DFT results

Compound & Space group & Theory & Cell volume per atom [A^3/atom] & observed \\
\hline
ideal beta-cristobalite GeO2 & Fd-3m & rigid-ion Morse (force field) & 21 & GeO2 (P42/mnm): volume = 9.21 Å³/atom (diffraction) \\
AlGaN2 & P3m1, No. 156 & PBE & 11 & - \\
Ba2CaNSb & P4/mmm, No. 123 & PBE & 30 & - \\
Ga4GeS8 & C2/m, No. 12 & SevenNet-l3i5 (machine-learned potential) & 24 & - \\
AlGaO3 & R-3, No. 148 & SevenNet-0 (machine-learned potential) & 9 & - \\
rocksalt lead selenide & - & PBE & 30 & volume = 28.45 Å³/atom (120 K, diffraction) \\
Cd2Hg6SeSTe6 & R3m, No. 160 & Stillinger-Weber (force field) & 32 & - \\
Al2CTe & R3m, No. 160 & PET-OMAD-S (machine-learned potential) & 19 & - \\
NiZnSn2 & P-3m1, No. 164 & PBEsol & 19 & - \\
InAlGa2S6 & Cm, No. 8 & PET-OMAD-S (machine-learned potential) & 20 & - \\
Sc2InY2N5 & Immm, No. 71 & PBEsol & 13 & - \\
α-LiMgP & - & PBEsol & 18 & - \\
TaNbO5 & Pmn21, No. 31 & PBE & 14 & - \\
Be2MgZn2O5 & Cm, No. 8 & MACE-MPA-0+D3(BJ) (machine-learned potential) & 10 & - \\
ThCoGa4 & Cmcm & MACE-MPA-0 (machine-learned potential) & 18 & - \\
Zr4CN3 & Pm-3m, No. 221 & PBE & 12 & - \\
SnGeSi2O8 & P1, No. 1 & SevenNet-0 (machine-learned potential) & 17 & - \\
2H-tantalum disulfide & - & PBE+D3(BJ) & 19 & volume = 19.18 Å³/atom (diffraction) \\
Ag & Fm-3m & PBE & 18 & volume = 17.06 Å³/atom (diffraction) \\
InGa2Al3P6 & Cm, No. 8 & PET-OMat-S (machine-learned potential) & 22 & - \\
Al6P5As & R3, No. 146 & PET-OMAD-S (machine-learned potential) & 21 & - \\
Pt3Hg & Pm-3m & r2SCAN & 16 & - \\
Hf2ZrCN2 & P-3m1 & MACE-MPA-0 (machine-learned potential) & 12 & - \\
In2SbAs & P-4m2, No. 115 & PBE+D4 & 32 & - \\
AlBPN & I212121, No. 24 & LDA & 11 & - \\
In4AlP2As3 & I-4m2, No. 119 & PET-MAD-S 1.6 (machine-learned potential) & 26 & - \\
CoPt2CuAl8 & Cmmm & PET-OMat-S (machine-learned potential) & 17 & - \\
PbSnSSe & R3m, No. 160 & PBE & 27 & - \\
3C-SiC & F-43m & revPBE & 11 & volume = 10.35 Å³/atom (diffraction) \\
fergusonite yttrium niobate & C2/c, No. 15 & r2SCAN+D3(BJ)-ATM & 12 & volume = 12.36 Å³/atom (diffraction) \\
BiSb3Se3Te3 & Cm, No. 8 & PBE+D3(BJ) & 29 & - \\
Cu2InAlO4 & P-3m1, No. 164 & MACE-MPA-0+D3(BJ) (machine-learned potential) & 12 & - \\